{"compound": "Al2NP", "space_group": "No. 156", "system": "-0.5% equibiaxial strain in (0001)", "method": "SevenNet-l3i5 (machine-learned potential)", "energy relative to the unstrained cell [meV/atom]": 0.478, "mean in-plane stress, positive in tension [GPa]": -1.048}
{"compound": "TiAl", "space_group": "No. 187", "system": "+2% equibiaxial strain in (0001)", "method": "DFT-PBEsol", "lowest optical phonon at the zone centre (negative if imaginary) [cm⁻¹]": 186.5}
{"compound": "Cd2ZnSe3", "space_group": "No. 119", "system": "-2% equibiaxial strain in (001)", "method": "Stillinger-Weber (force field)", "energy relative to the unstrained cell [meV/atom]": 6.760, "mean in-plane stress, positive in tension [GPa]": -2.124}
{"compound": "Zn4VGaO7", "space_group": "No. 15", "method": "DFT-r2SCAN", "largest spin moment on one atom [μB]": 1.940}
{"compound": "ZnSnO3", "space_group": "No. 12", "method": "DFT-r2SCAN", "remark": "without LO-TO splitting", "top optical phonon [cm-1]": 690}
{"compound": "PbGe", "space_group": "No. 119", "method": "PET-OMat-S (machine-learned potential)", "volume [Å³/atom]": 26.3}
{"compound": "GaB7N7P", "space_group": "No. 44", "method": "PBE+D3(BJ)", "volume [Å³/atom]": 10.5}
{"compound": "Pd6SiGe2", "space_group": "No. 143", "method": "DFT-PBE", "density of states within about 0.2 eV of the Fermi level [states/eV per atom]": 0.224}
{"compound": "NaZnAs", "space_group": "No. 129", "system": "+0.75% equibiaxial strain in (001)", "method": "DFT-PBE", "volume [Å³/atom]": 21.1}
{"compound": "Ba2TiSnO6", "space_group": "No. 25", "method": "DFT-PBE", "remark": "doubtful", "hole mass (harmonic mean over directions) [m_e]": 1.143}
{"compound": "CoPdGe", "space_group": "No. 156", "method": "DFT-PBE", "energy of formation [eV/atom]": 0.00}
{"compound": "ordered HgS0.5Se0.5", "space_group": "No. 156", "system": "-1.2% equibiaxial strain in (0001)", "method": "LAK", "computed band gap [eV]": 0.00}
{"compound": "BaSrFeBiO6", "space_group": "No. 216", "system": "+2.4% equibiaxial strain in (001)", "method": "DFT-PBEsol", "remark": "not the ground state; doubtful", "density of states within about 0.2 eV of the Fermi level [states/eV per atom]": 0.098, "spin polarisation near the Fermi level [%]": -65.77}
{"compound": "BeCd4Zn3Te8", "space_group": "No. 6", "system": "+1% equibiaxial strain in (100)", "method": "DFT (LDA)", "hole mass (harmonic mean over directions) [m_e]": 0.226, "energy relative to the unstrained cell [meV/atom]": 1.556, "mean in-plane stress, positive in tension [GPa]": 0.844}
{"compound": "WMo2", "space_group": "Fmmm", "system": "-1% biaxial strain in the (100) plane", "method": "DFT-PBE", "longest distance from Mo to its first shell of neighbours [Å]": 2.739, "strain normal to the (100) plane [%]": 0.741}
{"compound": "Zn2SeTe", "space_group": "P-4m2", "method": "DFT (LDA)", "computed smallest direct gap [eV]": 0.915, "measured": "ZnSe0.5Te0.5 (alloy, F-43m): band gap = 2.12 eV"}
{"compound": "GaAl6P7", "space_group": "No. 8", "system": "-2% equibiaxial strain in (010)", "method": "PBE0", "computed smallest direct gap [eV]": 3.027}
{"compound": "pyrite-type IrO2", "method": "DFT-r2SCAN", "Poisson's ratio (Hill average)": 0.293, "longitudinal speed of sound in a polycrystal [km/s]": 6.468, "transverse speed of sound in a polycrystal [km/s]": 3.500, "elastic Debye temperature [K]": 545.5}
{"compound": "Fe3PtPd4Ni4", "space_group": "No. 25", "method": "AM05", "density of states within about 0.4 eV of the Fermi level [states/eV per atom]": 0.963, "spin polarisation near the Fermi level [%]": -57.86, "largest spin moment on one atom [μB]": 3.277}
{"compound": "Ta3Co3Ge2Si", "space_group": "P-6", "method": "revTPSS", "remark": "doubtful: it includes the strain energy of another functional's geometry", "energy of formation [eV/atom]": -0.52}
{"compound": "ordered Ga0.75Al0.25Te0.125Se0.875", "space_group": "No. 156", "system": "-1% equibiaxial strain in (10-10)", "method": "SevenNet-l3i5+D3(BJ) (machine-learned potential)", "energy relative to the unstrained cell [meV/atom]": 0.840, "mean in-plane stress, positive in tension [GPa]": -0.556}
{"compound": "low quartz (SiO2)", "system": "+2% [1-100] uniaxial strain", "method": "non-SCC DFTB (tight binding)", "energy relative to the unstrained cell [meV/atom]": 0.976, "uniaxial stress, positive in tension [GPa]": 1.289}
{"compound": "Pb2BiTaS6", "space_group": "No. 12", "method": "PET-OMat-S (machine-learned potential)", "shear modulus (Hill average) [GPa]": 18.41, "Young's modulus (Hill average) [GPa]": 49.98, "Poisson's ratio (Hill average)": 0.358, "longitudinal speed of sound in a polycrystal [km/s]": 3.572, "transverse speed of sound in a polycrystal [km/s]": 1.681, "elastic Debye temperature [K]": 191.6}
{"compound": "Co3NiSiSn", "space_group": "P3m1", "method": "SevenNet-0 (machine-learned potential)", "volume [Å³/atom]": 12.3}
{"compound": "ordered Ni3Ge0.5Si0.5", "space_group": "No. 123", "system": "+1% equibiaxial strain in (001)", "method": "DFT (LDA)", "remark": "doubtful: the average over energy may be far from the value at the Fermi level itself, and can even change the other way", "density of states within about 0.2 eV of the Fermi level [states/eV per atom]": 0.466}
{"compound": "Cs2HF", "space_group": "No. 166", "system": "+2.4% [0001] uniaxial strain", "method": "PET-OMAD-S+D3(BJ) (machine-learned potential)", "remark": "without LO-TO splitting", "top optical phonon [cm-1]": 628}
{"compound": "Ga2AlN3", "space_group": "No. 8", "system": "+0.75% equibiaxial strain in (001)", "method": "DFT-PBEsol", "hole mass (harmonic mean over directions) [m_e]": 0.511, "energy relative to the unstrained cell [meV/atom]": 1.322, "mean in-plane stress, positive in tension [GPa]": 2.649}
{"compound": "KTaO3", "space_group": "Amm2", "method": "DFT-HSE06", "computed band gap [eV]": 3.55, "measured": "KTaO3 (perovskite, Pm-3m): band gap = 3.5 eV"}
{"compound": "AlB4N5", "space_group": "No. 160", "method": "DFT-PBE", "energy of formation [eV/atom]": -1.00}
{"compound": "ThAu2Ge2", "space_group": "No. 129", "method": "DFT-PBEsol", "volume [Å³/atom]": 20.1}
{"compound": "ZnGeN2", "space_group": "No. 160", "system": "at p = 12 GPa", "method": "PET-OMat-S (machine-learned potential)", "volume [Å³/atom]": 11.1, "measured": "ZnGeN2 (Pna21) at ambient pressure: volume = 11.40 Å³/atom (diffraction)"}
{"compound": "ordered Li3OCl0.5Br0.5", "space_group": "No. 123", "system": "(001) in-plane biaxial strain of +2%, no out-of-plane cell relaxation", "method": "DFT-r2SCAN", "remark": "doubtful", "hole mass (harmonic mean over directions) [m_e]": 1.231}